Task: estimate the DFT (r2SCAN) result for Ni3O (P6322) (remark: doubtful).
Answer: energy of formation -0.1 eV per atom

Q: What does DFT-PBEsol give for Al₃P₂Sb (I4̄m2) (-0.8% (001) biaxial strain) (remark: doubtful)?
A: The hole mass (harmonic mean over directions) is 0.368 m_e.

Q: What does DFT-PBEsol give for rock-salt BaS (Fm-3m) (-2.4% biaxial strain in the (110) plane)?
A: The density is 4.547 g/cm³, the mean distance to the nearest neighbour is 3.094 Å, the shortest distance from S to its first shell of neighbours is 3.094 Å, the longest distance from S to its first shell of neighbours is 3.163 Å and the strain normal to the (110) plane is 1.873 %.
Experimentally, unstrained BaS (Fm-3m) has a density of 4.25 g/cm³.

Task: estimate the rigid-ion Morse (force field) result for Li₂O (Fm3̄m) (+2% biaxial strain in (001), no Poisson relaxation).
Answer: energy relative to the unstrained cell 5.349 meV/atom and mean in-plane stress, positive in tension 4.949 GPa

Task: estimate the HSE06@PBE result for CdCl₂ (R3̄m).
Answer: calculated band gap 4.8 eV
Measurements on CdCl2 (R-3m) find a band gap of 6.4 eV (single crystal, near-normal-incidence reflectance).

Q: What does DFT (LDA) give for fcc Cu?
A: The bulk modulus is 199 GPa.
When Cu (Fm-3m) is measured, the bulk modulus is 137 GPa.

Task: estimate the DFT-PBEsol result for rutile-type IrO₂ (-1.5% (100) biaxial strain).
Answer: lattice constant c 3.106 Å, density 11.91 g/cm³, mean distance to the nearest neighbour 1.951 Å, shortest distance from Ir to its first shell of neighbours 1.951 Å, longest distance from Ir to its first shell of neighbours 1.977 Å and strain normal to the (100) plane 2.232 %
In the lab, unstrained IrO2 (P42/mnm) shows a density of 11.7 g/cm³. In the lab, unstrained IrO2 (rutile, P42/mnm) shows a = 4.499, c = 3.146 Å.

Task: estimate the DFT-PBEsol result for Cd₃BaF₈ (Pm3̄m).
Answer: elastic Debye temperature 266.6 K

Task: estimate the DFT-PBE result for Mo₃Ag (P4/mmm) (remark: doubtful).
Answer: density of states within about 0.2 eV of the Fermi level 0.987 states/eV per atom

Task: estimate the DFT (LDA) result for AlCuIr₂ (P4/mmm).
Answer: bulk modulus 272 GPa

Q: What does PET-OMAD-S (machine-learned potential) give for Cu3Au-type Rh₃Hf?
A: The energy of formation is -0.7 eV per atom.

Q: What does PW91+SOC give for ordered In₀.₅Sc₀.₅N (P4̄m2) (using the InGaN₂ cell parameters)?
A: The hole mass (harmonic mean over directions) is 0.978 m_e.

Task: estimate the MACE-MPA-0 (machine-learned potential) result for Sn₂Cu₃Ni₃ (P6̄m2).
Answer: volume 14 Å³ per atom

Q: What does DFT-PBEsol give for O3-RhNaO₂?
A: The bulk modulus is 129 GPa.

Task: estimate the PET-OMAD-S (machine-learned potential) result for wurtzite AlP (P63mc).
Answer: shear modulus (Hill average) 40.24 GPa, Young's modulus (Hill average) 103.8 GPa, elastic constant C11 140.9 GPa, elastic constant C12 60.20 GPa, elastic constant C13 44.19 GPa and elastic constant C33 161.5 GPa

Q: What does DFT (LDA) give for W₂Mo (I4/mmm)?
A: The elastic constant C13 is 207.4 GPa, the elastic constant C33 is 548.0 GPa, the elastic constant C44 is 136.2 GPa, the Poisson's ratio (Hill average) is 0.300, the longitudinal speed of sound in a polycrystal is 5.549 km/s and the transverse speed of sound in a polycrystal is 2.968 km/s.

Q: What does DFT-PBEsol give for Ga₆Y (Pm3̄m) (remark: doubtful)?
A: The density of states within about 0.2 eV of the Fermi level is 0.581 states/eV per atom.

Task: estimate the DFT-PBEsol result for rock-salt SrS (Fm-3m) (remark: without LO-TO splitting).
Answer: top optical phonon 186 cm⁻¹
Measurements on it find a zone-centre TO phonon of 185 cm⁻¹.

Task: estimate the DFT-PBEsol result for AlBNAs (R3m) (under uniaxial strain of -1% in the [0001] direction).
Answer: bulk modulus 157 GPa

Q: What does GFN1-xTB (tight binding) give for zinc-blende InP (+1.5% biaxial strain in (001), no Poisson relaxation)?
A: The energy relative to the unstrained cell is 5.268 meV/atom and the mean in-plane stress, positive in tension is 2.037 GPa.

Q: What does DFT-PBEsol give for gamma-TiAl (P4/mmm) (at 15 GPa)?
A: The lattice constant a is 2.701 Å, the lattice constant c is 3.904 Å, the density is 4.363 g/cm³, the mean distance to the nearest neighbour is 2.701 Å, the shortest distance from Al to its first shell of neighbours is 2.701 Å and the longest distance from Al to its first shell of neighbours is 2.731 Å.
Experimentally, TiAl (tetragonal P4/mmm) has a = 2.831, c = 4.067 Å (phase in multiphase Ta-doped Ti-Al alloy, XRD Rietveld refinement). Experimentally, TiAl (γ, P4/mmm) at ambient pressure has a density of 3.83 g/cm³.

Task: estimate the MS2 result for cubic BAs (F4̄3m).
Answer: hole mass (harmonic mean over directions) 0.259 m_e

Q: What does DFT-PBEsol give for Zn3CdS4 (P-43m)?
A: The transverse speed of sound in a polycrystal is 2.512 km/s and the elastic Debye temperature is 306.4 K.

Q: What does SCAN give for sphalerite-type CdTe (+1% (001) biaxial strain)?
A: The mean electron mass is 0.08 electron masses.
As measured, unstrained CdTe (F-43m) has an electron mass of 0.1 m_e (298 K).